According to PBE, Zn<sub>5</sub>S<sub>2</sub>Se<sub>2</sub>Te (space group I-4m2) (remark: without LO-TO splitting) has a top zone-centre optical mode of 290 cm⁻¹. According to PET-OMat-S (machine-learned potential), an Ir<sub>Ti</sub><sup>0</sup> center in TiIrO<sub>4</sub> (space group I-4m2) (relative to the pure elements, supercell of 30 atoms) has an energy of formation of 7.3 eV. At the PBE+D3(BJ) level, vanadyl arsenate (space group Pmn2<sub>1</sub>) shows a calculated band gap E<sub>g</sub> of 1.6 eV. At the PBEsol level, the (100) surface of Ga2Al3Sb5 (space group C2) (19.4 Å film) shows an ionisation energy of 4.6 eV. According to PBEsol, the (010) surface of niobium(V) oxide (space group Pmmn) (thickness t = 6.4 Å) has a CBM depth below vacuum of 4.0 eV. Measurements on Nb2O5 (phase not stated) find an electron affinity of 4.25 eV (from conduction band minimum versus vacuum). According to PET-MAD-S 1.6 (machine-learned potential), ordered AlP<sub>0.2</sub>As<sub>0.8</sub> (space group R3m) has a polycrystalline shear modulus in the Voigt-Reuss-Hill approximation of 40.84 GPa, an aggregate Young's modulus Y (VRH) of 102.6 GPa, an elastic constant C<sub>11</sub> of 132.7 GPa, an elastic constant C<sub>12</sub> of 42.65 GPa, an elastic constant C<sub>13</sub> of 34.19 GPa and an elastic constant C<sub>33</sub> of 142.2 GPa. According to HSE06@PBE, a two-dimensional crystal of Sb<sub>2</sub>SeTe<sub>2</sub> (space group R3m) (2 layers thick) has a calculated smallest direct gap of 0.640 eV. Experiment gives bulk Sb2SeTe2 (alloy, R-3m) a band gap of 0.24 eV (300 K, infrared transmission). According to r2SCAN, wolframite InTaO4 (space group P2/c) has an average volume per atom of 12 Å^3/atom. When it is measured, the volume is 11.98 Å³/atom (diffraction). According to PBE+D3(BJ), the (110) surface of body-centered cubic gold (thickness t = 9.2 Å) has a DOS within ~0.2 eV of E<sub>F</sub> of 0.307 states/eV per atom. According to PET-OMat-S (machine-learned potential), HfCo2Si (space group P4/mmm) has a bulk modulus B of 182 GPa. At the SevenNet-l3i5+D3(BJ) (machine-learned potential) level, a sheet of BiTeCl (space group P63mc) (1 layer) shows a heat of formation of -0.6 eV/atom. According to PBE, a V<sub>N</sub><sup>0</sup> center in molybdenum mononitride (space group P6<sub>3</sub>/mmc) (32-site supercell, μ_Mo at the Mo-rich limit) (remark: doubtful: it includes the strain energy of another functional's geometry) has an energy of formation of 0.3 eV. At the MACE-MPA-0 (machine-learned potential) level, ScGaAl<sub>2</sub>O<sub>6</sub> (space group R3) shows a polycrystalline shear modulus in the Voigt-Reuss-Hill approximation of 102.2 GPa, an aggregate Young's modulus Y (VRH) of 260.6 GPa, a max. Γ phonon freq. (computed cell) of 686.5 cm⁻¹, a Poisson's ratio (Voigt–Reuss–Hill average) of 0.276, a v<sub>L</sub> (polycrystal) of 8.537 km/s and a transverse sound velocity v<sub>t</sub> of the polycrystalline aggregate of 4.752 km/s. According to PBE, an Al<sub>Si</sub> center (site 2 of 3) in silica (space group C2) (1 of 8 replaced) (remark: doubtful) has a substitution energy of 2.5 eV. At the AM05 level, a (110) thin film of indium phosphide (thickness of about 10 Å, with substitution of the outermost P by Sb) shows a calculated band gap E<sub>g</sub> of 0.3 eV. According to PBEsol, the (100) surface of In<sub>2</sub>GaAs<sub>3</sub> (space group Imm2) (thickness t = 8.4 Å) has an ionisation energy of 4.9 eV. According to revPBE+D3(BJ), a Ga<sub>Zn</sub> center in zinc metagermanate ilmenite (1 of 8 replaced) (remark: doubtful: it includes the strain energy of another functional's geometry) has a substitution energy of 0.6 eV. According to PBEsol, a neutral Al-on-Co antisite in Rh2CoNiAl4 (space group P4/mmm) (32-atom cell) has a mean outward relaxation of the nearest neighbours around the defect of 0.111 angstrom and a greatest distance moved by any host atom of 0.112 angstrom. According to PBE+D3(BJ), a Sb<sub>Zn</sub> center in zinc chloride (space group P4<sub>2</sub>/nmc) (1 of 8 replaced) has a total magnetic moment per cell of 1 μ_B and a largest on-site spin moment of 0.332 μ_B. According to PBE, a V<sub>Si</sub><sup>0</sup> center (site 2 of 2) in NbTi<sub>3</sub>Si<sub>4</sub> (space group Pmmm) (biaxial ε<sub>∥</sub> = -1.2%, (001) plane in the ordered lattice's basis, cell size 32 atoms) has a DOS within ~0.4 eV of E<sub>F</sub> of 0.637 states/eV per atom. According to LDA, the (11-20) surface of 9R-zinc sulphide (thickness t = 5.8 Å) has a CBM depth below vacuum of 3.5 eV. When ZnS (phase not stated) is measured, the electron affinity is 3.9 eV (300 K). According to PBEsol, Y<sub>3</sub>Ru (space group Pnma) has a lattice parameter a of 7.229 angstrom, a b of 9.070 angstrom, a unit cell dimension c of 6.253 angstrom, a density of 5.959 g/cm3, an average nearest-neighbor distance of 2.756 angstrom and a minimum interatomic distance of 2.695 angstrom. Experimentally, it has a = 7.325, b = 9.256, c = 6.337 Å (single crystal, single-crystal X-ray diffraction, on the paper's own axes). According to SevenNet-l3i5 (machine-learned potential), a B<sub>C</sub> center (next to 1 Si) in ZrSiC<sub>2</sub> (space group R3m) (biaxially strained by +3.6% in the ordered crystal's own (0001) plane, 1 out of 14) has a substitution energy of 1.4 eV. At the optB86b-vdW level, a Li<sub>i</sub><sup>0</sup> center in Sc<sub>2</sub>Ga<sub>2</sub>SiO<sub>8</sub> (space group C2/m) (39-atom supercell) (remark: doubtful) shows a total magnetic moment per cell of 0.165 μ_B and a largest on-site spin moment of 0.031 μ_B. At the LAK level, TiHfCN (space group R3m) shows a DOS within ~0.4 eV of E<sub>F</sub> of 0.279 states/eV per atom. According to PBEsol, cubic barium stannate (space group Pm-3m) has a calculated band gap E<sub>g</sub> of 0.8 eV. As measured, BaSnO3 (Pm-3m) has a band gap of 2.95 eV (cubic perovskite, single crystal, optical transmission). According to PBE+D3(BJ), a sheet of Ta2PdS6 (space group C2/m) (2 layers) has an energy of cleavage of 0.5 J m-2. According to PBE, the (11-20) surface of Sn2GeSeTe2 (space group P3m1) (8.7 Å film) has an average nearest-neighbor distance of 2.801 angstrom, a distance between the top and bottom atomic planes of the slab of 6.797 angstrom and a minimum interatomic distance of 2.610 angstrom. According to HSE06@PBE, the (001) surface of LuAgSe<sub>2</sub> (space group P2<sub>1</sub>2<sub>1</sub>2<sub>1</sub>) (thickness t = 13.4 Å) has a calculated band gap E<sub>g</sub> of 2.3 eV. According to r2SCAN, a Sn<sub>In</sub> center in InAlPSb (space group P3m1) (1 of 9 replaced) has a lattice parameter a of 4.220 angstrom, a unit cell dimension c of 7.081 angstrom, a ⟨d⟩ from the doped site to its 4 NNs of 2.708 angstrom and a change in average atomic volume of 0.142 %. At the PBE level, a Li<sub>Ag</sub><sup>0</sup> center in Li<sub>6</sub>AgZn (space group R-3m) (relative to the pure elements, supercell of 32 atoms) (remark: doubtful: it includes the strain energy of another functional's geometry) shows an energy of formation of 0.7 eV. According to LAK, a Se<sub>C</sub> center in hexagonal tungsten carbide (1-in-18 doping, with -3% equibiaxial strain parallel to (0001)) has a DOS within ~0.4 eV of E<sub>F</sub> of 0.103 states/eV per atom.